Computed values

Calculations on titanium orthosilicate in Ima2, No. 46 (P = 3 GPa) with r²SCAN yield an average volume per atom of 16.9 A^3/atom.

Calculations on GeSb2S4 in R3m, No. 160 (biaxially strained by -1.5% in the (0001) plane) with LDA yield an elastic strain energy of 3.357 meV per atom and a mean in-plane normal stress in the tension-positive convention of -1.710 GPa.

Calculations on a 2D form of Bi2STe2 with PBE+D3(BJ) yield a computed bandgap of 1.18 eV.

With WC, we obtain for WC-type vanadium monocarbide (biaxially strained by -2% in the (0001) plane) (remark: without LO-TO splitting) an ω_max(Γ) of 581 cm-1.

Calculations on Li2PbSi in P63/mmc, No. 194 (P = 2 GPa) with GGA-PBEsol yield an a of 4.775 Å, a lattice parameter c of 8.315 Å, a ρ of 5.040 g/cm³ and a mean nearest-neighbor separation of 2.733 Å.

Calculations on PdPtCo2O4 in C2/m, No. 12 ((010)-plane biaxial strain: +2%, cell clamped out of plane) with SevenNet-l3i5 (machine-learned potential) yield an elastic strain energy of 4.891 meV per atom and a mean in-plane normal stress in the tension-positive convention of 0.666 GPa.

Calculations on GaBP2 in R3m, No. 160 with PET-OMAD-S (machine-learned potential) yield a bulk modulus K of 108 GPa.

Calculations on LaIr3 in R-3m with PET-MAD-S 1.6 (machine-learned potential) yield an average volume per atom of 18.7 A^3/atom.

Calculations on GeSi3 in P3m1, No. 156 (biaxially strained by +2% in the (10-10) plane) with LDA yield a lattice parameter c of 6.476 Å, a ρ of 3.113 g/cm³, a mean nearest-neighbor separation of 2.366 Å, a shortest Ge–X distance (X in the first shell) of 2.375 Å, a longest Ge bond length in the first coordination shell of 2.435 Å and a strain perpendicular to the (10-10) plane of -0.876 %.

With PET-OMAD-S+D3(BJ) (machine-learned potential), we obtain for 15R-silicon carbide in R3m, No. 160 (biaxially strained by +2.4% in the (0001) plane) an elastic strain energy of 20.49 meV per atom and a mean in-plane normal stress in the tension-positive convention of 12.83 GPa.

With r²SCAN, we obtain for BaSrHf2O6 in P4/mmm (-0.5% uniaxial strain along [001]) an average volume per atom of 14.1 A^3/atom.

Calculations on CoNi6O8 in I4/mmm with r²SCAN yield a computed E_g sampled on the k-grid (possibly larger than the full-zone gap, set to 0 when less than 0.1 eV) of 0.00 eV.

Calculations on Ru11Pt in Pmm2, No. 25 (ε_[100] = +0.75%, uniaxial) with r²SCAN yield an average volume per atom of 13.7 A^3/atom.

With GGA-PBEsol, we obtain for wurtzite aluminium phosphide a speed of sound (longitudinal, polycrystalline) of 7.867 km/s, an aggregate shear-wave velocity V_S of 4.324 km/s and a Debye temperature derived from elastic moduli of 524.6 K. Experimentally, AlP (F-43m) has a Debye temperature of 687 K (300 K).

Calculations on CdZn3O4 in Amm2 (on the lattice of MgZn3O4) with PBE0@PBE yield a computed bandgap of 2.75 eV. Measurements on CdZn3O4 (alloy, P63mc) find a band gap of 2.46 eV (film, near-band-edge luminescence).

Calculations on NiZnGa4 in C2/m, No. 12 with GGA-PBEsol yield an average volume per atom of 16.2 A^3/atom.

With HSE06@PBE, we obtain for sodium bismuthate(V) in R-3c, No. 167 a computed direct band gap of 1.311 eV.

With LDA, we obtain for HfNb2CN2 in I4mm, No. 107 (remark: doubtful: it includes the strain energy of another functional's geometry) a formation energy from the elements of -1.41 eV atom⁻¹.

With GGA-PBEsol, we obtain for Rb2Au2Zr2PN3 in Fmm2, No. 42 a formation energy from the elements of -0.55 eV atom⁻¹.

With GGA-PBEsol, we obtain for Cs4SeS4 in P-43m, No. 215 ((111)-plane biaxial strain: +4.5%, cell clamped out of plane) an elastic strain energy of 11.02 meV per atom and a mean in-plane normal stress in the tension-positive convention of 0.919 GPa.

Calculations on TaSnS2 in P63/mmc, No. 194 with GGA-PBEsol yield a density of states N(E) averaged over approximately E_F ± 0.2 eV of 0.269 states/eV per atom.

Calculations on Zr3AlC2 MAX phase in P63/mmc, No. 194 with GGA-PBEsol yield a formation energy from the elements of -0.82 eV atom⁻¹.

Calculations on a sheet of WMoSe4 (-0.75% uniaxial strain in its plane, at right angles to a shortest lattice vector) with GGA-PBEsol yield an elastic strain energy of 0.714 meV per atom and a σ_2D (uniaxial, tensile positive) of -0.916 N/m.

With GGA-PBEsol, we obtain for cadmium telluride (+1% axial strain along [111] at fixed cross-section) a mean nearest-neighbor separation of 2.820 Å, a shortest Cd–X distance (X in the first shell) of 2.820 Å and a longest Cd bond length in the first coordination shell of 2.825 Å.

With HSE, we obtain for MgSiNSb in P3m1, No. 156 (ε_[0001] = +1%, uniaxial) a computed direct band gap of 0.753 eV.

Calculations on Heusler VCo2Sn with GGA-PBEsol yield a density of states N(E) averaged over approximately E_F ± 0.2 eV of 1.192 states/eV per atom, a Fermi velocity averaged over the Fermi surface of 1.483 10⁵ m/s, an electron spin polarization in an energy window around E_F of 47.38 %, a Voigt–Reuss–Hill shear modulus of 70.08 GPa, a Hill-averaged Young's modulus of 187.9 GPa and a stiffness matrix element C11 of 248.5 GPa.

With SevenNet-0 (machine-learned potential), we obtain for BaSnHf2O6 in Pmm2, No. 25 (remark: without LO-TO splitting) an ω_max(Γ) of 653 cm-1.

Calculations on Mg3Cd4HgS8 in Pm with LDA yield a directionally averaged hole effective mass (harmonic mean) of 0.421 mₑ.

Calculations on rock-salt PbTe in Fm-3m (-0.5% biaxial strain in the (001) plane) with PBE0@PBE yield a computed bandgap of 1.56 eV. In experiments on unstrained PbTe (Fm-3m), the band gap is 0.31 eV (direct).

Calculations on B4AlNP4 in R3m, No. 160 with PET-OMat-S (machine-learned potential) yield a bulk modulus K of 155 GPa.

Calculations on La2MnAlO6 in P4/mmm with SCAN yield a density of states N(E) averaged over approximately E_F ± 0.2 eV of 0.083 states/eV per atom and a max. atomic spin moment m_s of 3.649 μ_B.

With AM05, we obtain for scandium aluminate in Cm, No. 8 (biaxially strained by +2% in the (100) plane) a computed bandgap of 3.87 eV.